{"formula": "monoclinic GaBrI2", "sg": "#8", "case": "lattice parameters set to AlBrI2 values", "xc": "r2SCAN+D3(BJ)", "remark": "without LO-TO splitting", "maximum zone-center phonon frequency (no LO-TO splitting) [cm-1]": 299}
{"formula": "PbBiVO5", "sg": "P-1", "case": "-0.5% uniaxial strain along [001]", "xc": "DFT (r2SCAN)", "remark": "without LO-TO splitting", "maximum zone-center phonon frequency (no LO-TO splitting) [cm-1]": 861}
{"formula": "Te", "sg": "P41", "xc": "PET-MAD-S 1.6+D3(BJ) (machine-learned potential)", "remark": "without LO-TO splitting", "maximum zone-center phonon frequency (no LO-TO splitting) [cm-1]": 174, "lab value": "Te (crystalline tellurium (helical chains), P3121): highest zone-centre phonon = 144 cm⁻¹ (Raman spectroscopy)"}
{"formula": "tetragonal BaEu4Cd", "sg": "#123", "xc": "hybrid DFT (HSE06)", "remark": "doubtful: it relaxed to a cell whose proportions differ from the given one's by over 8%; without LO-TO splitting", "maximum zone-center phonon frequency (no LO-TO splitting) [cm-1]": 86}
{"formula": "cubic MgRh2In", "sg": "#225", "xc": "DFT (PBEsol)", "remark": "without LO-TO splitting", "maximum zone-center phonon frequency (no LO-TO splitting) [cm-1]": 286}
{"formula": "beta-MoB", "case": "(001) in-plane biaxial strain of +1.6%, no out-of-plane cell relaxation", "xc": "MACE-MPA-0 (machine-learned potential)", "remark": "without LO-TO splitting", "maximum zone-center phonon frequency (no LO-TO splitting) [cm-1]": 643}
{"formula": "trigonal ordered Ga0.5Al1.5NP", "sg": "#156", "xc": "vdW-DF2", "remark": "without LO-TO splitting", "maximum zone-center phonon frequency (no LO-TO splitting) [cm-1]": 658}
{"formula": "CdGaAsS", "sg": "R3m", "xc": "MACE-MPA-0 (machine-learned potential)", "remark": "without LO-TO splitting", "maximum zone-center phonon frequency (no LO-TO splitting) [cm-1]": 275}
{"formula": "AlAs", "xc": "PET-OMAD-S (machine-learned potential)", "remark": "without LO-TO splitting", "maximum zone-center phonon frequency (no LO-TO splitting) [cm-1]": 350, "lab value": "highest zone-centre phonon = 363 cm⁻¹ (zinc blende, Raman)"}
{"formula": "tetragonal MnRh2Al3", "sg": "#123", "xc": "hybrid DFT (HSE06)", "remark": "doubtful; without LO-TO splitting", "maximum zone-center phonon frequency (no LO-TO splitting) [cm-1]": 395}
{"formula": "PbZn4SeTe4", "sg": "I4/mmm", "xc": "PET-MAD-S 1.6 (machine-learned potential)", "remark": "without LO-TO splitting", "maximum zone-center phonon frequency (no LO-TO splitting) [cm-1]": 149}
{"formula": "beta-CuCNS", "sg": "#186", "case": "shear strain of +1.8% between the [0001] and [1-100] directions", "xc": "DFT (r2SCAN)", "remark": "without LO-TO splitting", "maximum zone-center phonon frequency (no LO-TO splitting) [cm-1]": 2207, "lab value": "unstrained CuCNS (3-layer polytype, R3m): highest zone-centre phonon = 2173 cm⁻¹ (powder, Raman)"}
{"formula": "trigonal RbZnSbCl6", "sg": "#149", "xc": "DFT (PBEsol)", "remark": "without LO-TO splitting", "maximum zone-center phonon frequency (no LO-TO splitting) [cm-1]": 254}
{"formula": "tetragonal WRu4Al3", "sg": "#139", "case": "uniaxial ε_[100] = -2.25%, ε⊥ = 0", "xc": "MACE-MPA-0 (machine-learned potential)", "remark": "without LO-TO splitting", "maximum zone-center phonon frequency (no LO-TO splitting) [cm-1]": 346}
{"formula": "tetragonal MoPtNi2", "sg": "#139", "xc": "DFT (PBEsol)", "remark": "without LO-TO splitting", "maximum zone-center phonon frequency (no LO-TO splitting) [cm-1]": 244}
{"formula": "Al5Sb3As2", "sg": "Cm", "case": "+0.75% biaxial strain in the (001) plane", "xc": "SevenNet-0 (machine-learned potential)", "remark": "without LO-TO splitting", "maximum zone-center phonon frequency (no LO-TO splitting) [cm-1]": 308}
{"formula": "tetragonal LaAlGe", "sg": "#109", "xc": "PET-OMat-S (machine-learned potential)", "remark": "without LO-TO splitting", "maximum zone-center phonon frequency (no LO-TO splitting) [cm-1]": 344, "lab value": "highest zone-centre phonon = 353 cm⁻¹ (body-centred tetragonal, single crystal, 300 K, polarised Raman)"}
{"formula": "tetragonal YTa2Si2C", "sg": "#123", "xc": "SevenNet-l3i5 (machine-learned potential)", "remark": "without LO-TO splitting", "maximum zone-center phonon frequency (no LO-TO splitting) [cm-1]": 470}
{"formula": "rhombohedral CdInSbS", "sg": "#160", "xc": "vdW-DF2", "remark": "without LO-TO splitting", "maximum zone-center phonon frequency (no LO-TO splitting) [cm-1]": 229}
{"formula": "cubic WRu2Zn", "sg": "#225", "xc": "vdW-DF3-opt1", "remark": "without LO-TO splitting", "maximum zone-center phonon frequency (no LO-TO splitting) [cm-1]": 243}
{"formula": "orthorhombic Mg2Pd2Ga", "sg": "#71", "xc": "DFT (r2SCAN)", "remark": "without LO-TO splitting", "maximum zone-center phonon frequency (no LO-TO splitting) [cm-1]": 290}
{"formula": "tetragonal BaCo2C2", "sg": "#139", "xc": "PET-OMat-S (machine-learned potential)", "remark": "without LO-TO splitting", "maximum zone-center phonon frequency (no LO-TO splitting) [cm-1]": 559}
{"formula": "cubic TiIr2Al", "sg": "#225", "case": "lattice parameters set to TiCo2Al values", "xc": "SOGGA", "remark": "without LO-TO splitting", "maximum zone-center phonon frequency (no LO-TO splitting) [cm-1]": 427}
{"formula": "monoclinic Y3LuCo4", "sg": "#8", "case": "under 2.5 GPa", "xc": "PET-MAD-S 1.6 (machine-learned potential)", "remark": "without LO-TO splitting", "maximum zone-center phonon frequency (no LO-TO splitting) [cm-1]": 290}